Calculated properties

[PET-OMat-S (machine-learned potential)] ScAgNiGa (F-43m): G_VRH = 14.02 GPa, VRH-averaged elastic modulus E = 40.35 GPa, energy difference ΔE with respect to the P63mc phase = 44.36 meV atom⁻¹, Poisson's ratio (Voigt–Reuss–Hill average) = 0.439, polycrystalline longitudinal sound velocity = 4.192 km s⁻¹, vt (polycrystal) = 1.382 km s⁻¹
[DFT-PBEsol] Pt5LiAg2 (I4/mmm), (001) in-plane biaxial strain of -1.5%: volume per atom = 15 Å3/atom
[DFT-PBEsol] Li2SrSe2 (P-3m1): B0 = 39 GPa
[HSE12s] CuCr2Te4 (Fd-3m), spins parallel: maximum site-projected spin moment = 3.342 μB [observed: CuCr2Te4 (spinel, Fd-3m): ordered moment 3.1118 μB (for Cr, 4.2 K, B site)]
[RPA@PBEsol] Pd5Pt (P-62m) (remark: doubtful: it includes the strain energy of another functional's geometry): formation energy per atom = 0.0 eV atom⁻¹
[DFT-PBEsol] WMn2Al (P4/mmm): volume per atom = 13 Å3/atom
[DFT-r2SCAN] MnNi2As (P4/mmm), (001) in-plane biaxial strain of -0.8% (remark: doubtful): volume per atom = 12 Å3/atom
[rVV10] C4H6N2S2Sn (Pmmn), pressurized to 4 GPa: volume per atom = 12 Å3/atom [observed: C4H6N2S2Sn (Pmmn) at ambient pressure: volume 13.92 Å³/atom (174 K, diffraction)]
[DFT-HSE06] RuB (ruthenium monoboride) (P-6m2), pressurized to 6 GPa: theoretical energy gap = 0.0 eV
[DFT-HSE06] MgSnPBi (I212121): ρ_calc = 5.262 g/cm3, average nearest-neighbor distance ⟨dNN⟩ = 2.642 angstrom, lattice constant a = 6.069 angstrom, lattice parameter b = 6.373 angstrom, lattice parameter c = 12.50 angstrom, avg. NN distance at the Bi site (4 neighbors) = 2.863 angstrom
[OFR2] Ti2Ir2Co2ZnGa (P-4m2): formation energy per atom = -0.6 eV atom⁻¹
[MACE-MPA-0 (machine-learned potential)] UCo6Ge6 (P6/mmm), +2.4% [11-20] uniaxial strain: strain energy per atom = 4.617 meV atom⁻¹, uniaxial stress (+ tensile, − compressive) = 4.522 GPa
[MS-PBEl] W2ReTe4Se2 (P3m1): DOS near EF (about ±0.2 eV) = 0.215 states/eV per atom
[DFT-HSE06] ScInSe2 (R-3m): theoretical Eg (direct) = 1.606 eV, reciprocal of the direction-averaged inverse hole effective mass = 0.206 m0
[DFT-PBEsol] β-manganese(II) pyrovanadate, -2.4% biaxial strain parallel to (001), zero out-of-plane strain (remark: doubtful: it relaxed to a cell whose proportions differ from the given one's by over 8%): lowest zone-center optical phonon frequency (negative if imaginary) = 66.05 cm⁻¹
[DFT-HSE06] CdSc2SnO6 (R3): theoretical Eg (direct) = 4.287 eV, reciprocal of the direction-averaged inverse hole effective mass = 1.718 m0
[DFT-HSE06] Y4CuAuZn2 (Pmm2), cell parameters taken from Y4CdAuZn2: DOS near EF (about ±0.2 eV) = 0.512 states/eV per atom
[HSE06+D3] C5H14ClN3 (P21/c), pressurized to 6 GPa: volume per atom = 7 Å3/atom [observed: C5H14ClN3 (P21/c) at ambient pressure: volume 8.96 Å³/atom (143 K, diffraction)]
[TM] Mg2PbZnTe4 (Pm): 50th-percentile optical transition energy = 3.985 eV
[DFT-r2SCAN] CoNiSi2 (P21), +5.4% shear strain between [010] and [001]: DOS near EF (about ±0.2 eV) = 0.390 states/eV per atom, strain energy per atom = 10.34 meV atom⁻¹, shear stress τ = 5.603 GPa
[DFT-PBEsol] Mn13Fe3 (Amm2), +2.4% biaxial strain parallel to (100), zero out-of-plane strain (remark: doubtful): DOS near EF (about ±0.4 eV) = 1.212 states/eV per atom, spin polarization near the Fermi level = -9.26 %, maximum site-projected spin moment = 1.751 μB, strain energy per atom = 15.62 meV atom⁻¹, average in-plane stress (tensile positive) = 9.183 GPa
[DFT-HSE06] MgHg3Te4 (Amm2): theoretical energy gap = 0.5 eV
[DFT-r2SCAN] BaYCu2Ge2 (P-3m1): DOS near EF (about ±0.2 eV) = 0.446 states/eV per atom
[PET-OMAD-S+D3(BJ) (machine-learned potential)] Mg2ZnHgSSe3 (Pm): volume per atom = 24 Å3/atom